How well do first-principles methods describe huntite-type SmFe3(BO3)4?

### Volume
| source | value | notes |
|---|---|---|
| expt. | 10.03 Å³/atom | 293 K, diffraction |
| r2SCAN+U | 10.11 Å³/atom | calculated |